First-principles data

WP2 [Cmc21] / WC / calculated band gap: 0.00 eV; vs expt.: band gap = 0 eV (a metal, no gap)
Ba2CdAl2O6 [#12] / HISS (remark: without LO-TO splitting) / highest zone-center phonon frequency: 953 cm-1
AlGa2BSb3As [#6] / HSE06 / calculated band gap: 0.32 eV
L12 Ni3Co [#221], (001)-plane biaxial strain: +2.4%, cell clamped out of plane / PBEsol / net magnetic moment: 0.92 μB/atom; vs expt.: unstrained Co0.25Ni0.75 (alloy, Fm-3m): saturation moment per atom = 0.89 μB
AlB2-type ZrB2 [P6/mmm] / HSE06 (remark: doubtful: it includes the strain energy of another functional's geometry) / formation energy: -1.11 eV/atom; vs expt.: formation enthalpy = -324 kJ/mol (298 K)
InAlN2 [#166] / PBEsol / lowest optical phonon at the zone centre (negative if imaginary): 184.9 cm⁻¹ / mean lattice thermal conductivity at 300 K: 12.56 W/(m K) / lattice thermal conductivity across the c axis at 300 K: 12.40 W/(m K) / lattice thermal conductivity along the c axis at 300 K: 12.88 W/(m K) / mean lattice thermal conductivity at 300 K with a single isotope of each element: 12.57 W/(m K)
ZrNiZnAl [#187] / r2SCAN / formation energy: -0.50 eV/atom
MnP-type zirconium monotelluride [#62] / optB86b-vdW / calculated band gap: 0.00 eV
ZrPdGeSi [#31] / PBEsol / lowest optical phonon at the zone centre (negative if imaginary): 62.13 cm⁻¹
MgScCoNi3 [#160] / PET-OMat-S (machine-learned potential) / transverse speed of sound in a polycrystal: 3.187 km/s / elastic Debye temperature: 446.3 K
Nb2W2CN3 [#25] / r2SCAN / density: 11.86 g/cm³ / mean distance to the nearest neighbour: 2.191 Å / lattice constant a: 2.869 Å / lattice constant b: 2.927 Å / lattice constant c: 10.13 Å / mean distance from the Nb site to its 6 nearest neighbours: 2.245 Å
LiNbO3-type zinc metastannate [#161], +1% (11-20) biaxial strain / PBEsol (remark: without LO-TO splitting) / highest zone-center phonon frequency: 658 cm-1
nickel monosilicide (NiSi) [#59] / PBEsol (remark: without LO-TO splitting) / highest zone-center phonon frequency: 417 cm-1; vs expt.: NiSi (Pnma): highest zone-centre phonon = 398 cm⁻¹ (film, Raman scattering at room temperature)
MgRhZn [#74] / PBEsol / phonon-limited resistivity at 300 K: 9.7 μΩ cm
ErVO4 [I41/a] / PBEsol+SOC / largest spin moment on one atom: 2.735 μB / largest orbital moment on one atom, in size: 3.298 μB
NbPd [#123] / PBEsol (remark: without LO-TO splitting) / highest zone-center phonon frequency: 206 cm-1